Simulation summary

We ran DFT-PBEsol on Mg4SnTe5 (Immm) and found that its shear modulus (Hill average) is 29.31 GPa, its Young's modulus (Hill average) is 73.33 GPa, its Poisson's ratio (Hill average) is 0.251, its longitudinal speed of sound in a polycrystal is 4.094 km/s, its transverse speed of sound in a polycrystal is 2.360 km/s and its elastic Debye temperature is 260.2 K. We ran HISS on Zn7S3Te4 (Imm2, orthorhombic) and found that its calculated smallest direct gap is 1.963 eV. We ran EAM (force field) on Ag5Pt (P-6m2, hexagonal) and found that its elastic Debye temperature is 231.1 K. When WSrCd2O6 (C2/m, monoclinic) is calculated with rev-vdW-DF2, the calculated smallest direct gap is 1.887 eV. When Ti3C (R-3c) is calculated with hybrid DFT (HSE06), the volume is 14.2 Å³/atom. When Li5Cl4F (R-3m, rhombohedral) is calculated with DFT-PBEsol, the lowest optical phonon at the zone centre (negative if imaginary) is -112.6 cm⁻¹, the mean electronic relative permittivity is 2.943, the long-wavelength refractive index (mean over directions) is 1.716 and the birefringence (extraordinary less ordinary index) is -0.019. When Ca3N2 (calcium nitride) (P-3m1, trigonal) (+2.4% biaxial strain parallel to (10-10), zero out-of-plane strain) is calculated with GW (G0W0@r²SCAN), the calculated smallest direct gap is 2.591 eV. In the lab, unstrained Ca3N2 (α, anti-bixbyite, Ia-3) shows a band gap of 1.55 eV. When SnKH (Ama2, orthorhombic) is calculated with DFT-PBEsol, the electron effective mass is 0.42 m_e. When BiHfZn (P4/nmm, tetragonal) is calculated with PET-OMat-S (machine-learned potential), the bulk modulus is 66 GPa. When Rh3In (I4/mmm) is calculated with DFT (r2SCAN), the density of states within about 0.2 eV of the Fermi level is 0.962 states/eV per atom, the mean Fermi velocity is 2.010 10⁵ m/s, the Drude plasma energy (mean over directions) is 2.560 eV, the Drude plasma energy (in the basal plane) is 2.481 eV, the Drude plasma energy (along c) is 2.711 eV and the resistivity times mean free path, ρλ (mean over directions) is 21.57 10⁻¹⁶ Ω m². When ordered CsLaZn0.5Cd0.5Te3 (Amm2, orthorhombic) is calculated with DFT (LDA) (remark: doubtful: it includes the strain energy of another functional's geometry), the formation energy is -1.09 eV/atom. When SiP (silicon phosphide) (P-3m1, trigonal) is calculated with rVV10, the calculated smallest direct gap is 1.833 eV. Measurements on SiP (Cmc21) find a band gap of 1.71 eV. When Mg2Si2GeO8 (C2, monoclinic) is calculated with AM05, the electron effective mass is 0.44 m_e. We ran hybrid DFT (HSE06) on ordered Hf2Ga0.5Al0.5N (P-6m2, hexagonal) and found that its density of states within about 0.2 eV of the Fermi level is 0.282 states/eV per atom. When AlSc4CuTe8 (P-42m, tetragonal) is calculated with DFT-PBEsol, the electron effective mass is 0.52 m_e. When LiICl2 (P6_3/mmc, hexagonal) is calculated with DFT (LDA), the calculated band gap is 0.64 eV. We ran DFT-PBEsol on ordered Cd0.6Hg0.4Se (I-4m2, tetragonal) (-1% strain applied along the [100] axis) and found that its energy relative to the unstrained cell is 0.372 meV/atom and its uniaxial stress, positive in tension is -0.423 GPa. We ran r²SCAN+D3(BJ) on K2NiF4-type MgRb2F4 (I4/mmm, tetragonal) (+3% [100] uniaxial strain, lateral dimensions fixed) and found that its calculated smallest direct gap is 7.404 eV. When ordered Mg0.6Zn0.4O (I4/mmm, tetragonal) (at a pressure of 6 GPa) is calculated with DFT (r2SCAN), the volume is 9.2 Å³/atom. When ZnRbAs (P4/nmm, tetragonal) is calculated with N12, the elastic constant C44 is 10.42 GPa, the Poisson's ratio (Hill average) is 0.154, the longitudinal speed of sound in a polycrystal is 2.625 km/s, the transverse speed of sound in a polycrystal is 1.678 km/s and the elastic Debye temperature is 184.6 K. We ran hybrid DFT (HSE06) on LiCu2VSe4 (P-42m) and found that its formation energy is -0.78 eV/atom. When Cu5Ta (P-62m, hexagonal) is calculated with DFT-PBEsol, the lowest optical phonon at the zone centre (negative if imaginary) is 94.67 cm⁻¹, the resistivity from phonons at 300 K (in the basal plane) is 11.67 μΩ cm, the resistivity from phonons at 300 K (along c) is 18.78 μΩ cm, the electron-phonon coupling constant λ is 0.201 and the electrons' mean free path at 300 K is 10.51 nm. We ran DFT (r2SCAN) on Zn5SSe4 (I-4m2) (remark: without LO-TO splitting) and found that its highest zone-center phonon is 302 cm-1. When CdZnS2 (Pmn21) is calculated with r²SCAN+D3(BJ), the static dielectric constant is 8.8.